DFT results

lanthanum lutetium oxide (LaLuO3) in P3m1, trigonal, (11-20) face, thickness t = 5.6 Å by HSE06@PBE -> calculated VBM–CBM gap 4.14 eV [measured: bulk LaLuO3 (perovskite, Pnma): optical gap 5.6 eV]
orthorhombic copper germanium selenide in Imm2, orthorhombic, (0 1 0) face, thickness t = 17.8 Å by r2SCAN+rVV10 -> calculated VBM–CBM gap 0.00 eV [measured: bulk Cu2GeSe3 (Imm2): band gap 0.8 eV]
GeO4Si in P-42_1m, tetragonal by HSE06@PBE -> calculated VBM–CBM gap 4.96 eV
Ta4V in Fmmm, orthorhombic, (0 1 0) face, thickness t = 9.2 Å by PBEsol -> calculated VBM–CBM gap 0.00 eV
Mg3SSe2 in P3m1, trigonal, (11-20) face, thickness t = 6.2 Å by PBE0@PBE -> calculated VBM–CBM gap 4.38 eV
magnesium metavanadate (MgV2O6) in C2/m, monoclinic, (0 1 0) face, thickness t = 3.5 Å by r²SCAN -> calculated VBM–CBM gap 2.88 eV
NbSe16Ta2V in I422, tetragonal by r²SCAN -> calculated VBM–CBM gap 0.00 eV
zinc tin antimonide (ZnSnSb2), (110) thin film, approximately 9 Å thick by HSE06@PBE -> calculated VBM–CBM gap 0.46 eV
MoS4Se2W2 in Cm, monoclinic by HSE06@PBE -> calculated VBM–CBM gap 1.30 eV
CuPt-ordered AlInP2 in R3m, rhombohedral, (11-20) face, thickness t = 8.0 Å by PBE0@PBE -> calculated VBM–CBM gap 2.76 eV [measured: Al0.5In0.5P (alloy, F-43m): smallest direct gap 2.61 eV (film, 6e+17 carriers per cm³, p-type cladding layer in laser structure, photoreflectance)]
ZnSiN2 in P3m1, (11-20) surface, 6.1 Å film by HSE06@PBE -> calculated VBM–CBM gap 2.75 eV
InN2Sc in P4/mmm, tetragonal by r²SCAN -> calculated VBM–CBM gap 0.98 eV
HSn3, 2D form, outermost H replaced by F by HSE06 (remark: doubtful: the k-points may have missed a band edge, or a crossing of bands) -> calculated VBM–CBM gap 0.16 eV
CdSe2Zn in P3m1, trigonal, (11-20) face, thickness t = 6.3 Å by LDA -> calculated VBM–CBM gap 1.93 eV [measured: bulk CdSe2Zn (alloy, F-43m): band gap 2.1 eV (experimental value quoted from Adachi's 2009 compilation)]
zinc-blende aluminum phosphide in F-43m, cubic by HSE03 -> calculated VBM–CBM gap 2.12 eV [measured: band gap 2.5 eV]
AlGaS3 in C2/m, monoclinic, (0 1 0) face, thickness t = 5.4 Å by HSE06@PBE (remark: doubtful: the cells may differ in a second way, such as a distortion that only some of them made, so their differences needn't come from the stated change) -> calculated VBM–CBM gap 2.97 eV
Ba2LaO6Sb in C2/m, monoclinic by PBE0@PBE -> calculated VBM–CBM gap 6.58 eV
CaPbB4C4 in I422 by HSE06 -> calculated VBM–CBM gap 0.72 eV
Cs2PtF6 in Fm-3m by LDA -> calculated VBM–CBM gap 2.85 eV
2H-WTe2 in P63/mmc, sheet, 2 layers by GLLB-SC -> calculated VBM–CBM gap 1.47 eV [measured: WTe2 (1T'): band gap 0.06 eV (monolayer, film, epitaxial, approximate, spin-orbit gap, STS and ARPES)]
hexagonal zinc telluride in P6_3mc, hexagonal, (10-10) face, thickness t = 7.5 Å by PBE0@PBE -> calculated VBM–CBM gap 3.26 eV [measured: ZnTe (P63mc): band gap 2.3 eV (nanostructure, micro-photoluminescence of single nanowires at room temperature)]
AsFe2I in P4mm, tetragonal, 2D form, 1 layer thick by HSEsol -> calculated VBM–CBM gap 0.00 eV
corundum-type In2O3 in R-3c, (0001) surface, 9.7 Å film by PBEsol -> calculated VBM–CBM gap 1.45 eV [measured: bulk In2O3 (corundum (α), R-3c): optical gap 3.7 eV]
α′-Ag3In in Pm-3m, cubic, (1 1 1) face, thickness t = 9.6 Å by PBEsol -> calculated VBM–CBM gap 0.00 eV
fluorite-type strontium chloride by LDA -> calculated VBM–CBM gap 4.85 eV [measured: band gap 7.5 eV (Cl K and L2)]
molybdenum trioxide-II, 2D form, 1 layer thick by rev-vdW-DF2 -> calculated VBM–CBM gap 1.67 eV [measured: bulk MoO3 (Pnma): band gap 2.9 eV]
tetragonal tungsten trioxide in P4/ncc, tetragonal, (1 0 0) face, thickness t = 10.5 Å by r2SCAN+rVV10 -> calculated VBM–CBM gap 1.85 eV [measured: bulk WO3 (phase not stated): band gap 2.6 eV (direct)]
CuTa3 in Pm-3m, cubic, (1 1 1) face, thickness t = 7.0 Å by PBE -> calculated VBM–CBM gap 0.00 eV
In2NAs in P3m1 by r²SCAN -> calculated VBM–CBM gap 0.00 eV
beta-SbO2 in C2/c, (001) surface, 9.1 Å film by PBE+D3(BJ) -> calculated VBM–CBM gap 0.00 eV [measured: bulk SbO2 (phase not stated): optical gap 2.95 eV (UV spectroscopy)]
InGaSeTe in R3m, sheet, 2 layers by HSE06@PBE -> calculated VBM–CBM gap 0.82 eV
chalcopyrite BeSiN2 in I-42d, (110) surface, 5.8 Å film by PBE -> calculated VBM–CBM gap 2.96 eV